DFT results

- NiV2O6 (space group C2/m): r2SCAN+U V/N 11.0 Å³ per atom; vs expt.: NiV2O6 (P-1): volume = 10.88 Å³/atom (diffraction)
- CuTlSe<sub>4</sub> (space group P2<sub>1</sub>2<sub>1</sub>2<sub>1</sub>, No. 19): r2SCAN+rVV10 V/N 25.9 Å³ per atom
- PbTlF<sub>3</sub> (space group Pnma, No. 62): r2SCAN+rVV10 V/N 19.9 Å³ per atom
- ZrSc<sub>3</sub>N<sub>4</sub> (space group Cmmm, No. 65): r²SCAN V/N 11.5 Å³ per atom
- Bi<sub>2</sub>S<sub>3</sub> (space group R-3m, No. 166): r2SCAN+D4 V/N 26.4 Å³ per atom; vs expt.: Bi2S3 (Pnma): volume = 25.35 Å³/atom (diffraction)
- mullite-type Al<sub>4</sub>Bi<sub>2</sub>O<sub>9</sub>: r2SCAN+rVV10 V/N 11.8 Å³ per atom; vs expt.: volume = 11.91 Å³/atom (diffraction)
- Ti<sub>4</sub>Sr<sub>3</sub>BaO<sub>12</sub> (space group P4/mmm, No. 123): r2SCAN+rVV10 V/N 12.0 Å³ per atom
- TiSc<sub>2</sub>B<sub>4</sub>N (space group R3m, No. 160): r²SCAN V/N 9.8 Å³ per atom
- Mo<sub>2</sub>O<sub>3</sub> (space group P6<sub>3</sub>22, No. 182): r2SCAN+U V/N 11.8 Å³ per atom
- Mn<sub>2</sub>CoKO<sub>6</sub> (space group Cmcm, No. 63): r2SCAN+U V/N 13.4 Å³ per atom
- VGaO<sub>4</sub> (space group C2/m, No. 12): r2SCAN+U V/N 11.3 Å³ per atom
- ScO<sub>2</sub> (space group Immm, No. 71): r²SCAN V/N 13.3 Å³ per atom
- AlRhFe<sub>4</sub>Si<sub>4</sub> (space group P4mm, No. 99): r²SCAN V/N 10.9 Å³ per atom
- ZrOS (space group P213): HSE V/N 15.4 Å³ per atom; vs expt.: volume = 15.40 Å³/atom (diffraction)
- Ta<sub>2</sub>CBi<sub>2</sub>S<sub>2</sub> (space group R-3m, No. 166): vdW-DF3-opt2 V/N 20.2 Å³ per atom
- SrCuBSe3 (space group P63/m): HSE V/N 26.9 Å³ per atom
- Mo<sub>2</sub>W<sub>2</sub>Ta<sub>5</sub>B<sub>2</sub> (space group Cmmm, No. 65): r²SCAN V/N 14.7 Å³ per atom
- Rh<sub>7</sub>Sc<sub>4</sub>As<sub>6</sub> (space group Im-3m, No. 229): r²SCAN V/N 15.9 Å³ per atom
- BiTl<sub>3</sub>O<sub>3</sub> (space group R3m, No. 160): rev-vdW-DF2 V/N 20.9 Å³ per atom
- MoNb<sub>3</sub>O<sub>8</sub> (space group Cm, No. 8): r2SCAN+U V/N 13.9 Å³ per atom
- Li<sub>4</sub>SiSb<sub>3</sub> (space group Im-3m, No. 229): r²SCAN V/N 19.6 Å³ per atom
- AlLu<sub>3</sub>SrSiO<sub>9</sub> (space group P2<sub>1</sub>/c, No. 14): r²SCAN V/N 13.4 Å³ per atom
- Co<sub>5</sub>CaO<sub>10</sub> (space group Cc, No. 9): r2SCAN+U V/N 11.7 Å³ per atom
- AlMg<sub>2</sub>CuTe<sub>4</sub> (space group I-42m, No. 121): r2SCAN+rVV10 V/N 30.1 Å³ per atom
- CuNa<sub>2</sub>AsS<sub>4</sub> (space group C2, No. 5): r²SCAN V/N 22.0 Å³ per atom
- AlBiBa<sub>2</sub>Te<sub>3</sub>Se<sub>2</sub> (space group Cmc2<sub>1</sub>, No. 36): r²SCAN V/N 34.4 Å³ per atom
- PbGe3Te4 (space group R3m): r2SCAN+rVV10 V/N 30.2 Å³ per atom
- Sc7Se8 (space group Fm-3m): r²SCAN V/N 21.4 Å³ per atom
- Be<sub>3</sub>SiS<sub>5</sub> (space group C222<sub>1</sub>, No. 20): r2SCAN+rVV10 V/N 16.2 Å³ per atom
- CoThGe<sub>3</sub> (space group I4mm, No. 107): r²SCAN V/N 18.2 Å³ per atom
- W<sub>12</sub>ScGd<sub>7</sub>O<sub>48</sub> (space group R3, No. 146): HSE V/N 22.8 Å³ per atom
- CaKSiH<sub>3</sub>Br<sub>2</sub> (space group Pna2<sub>1</sub>, No. 33): HSE V/N 23.8 Å³ per atom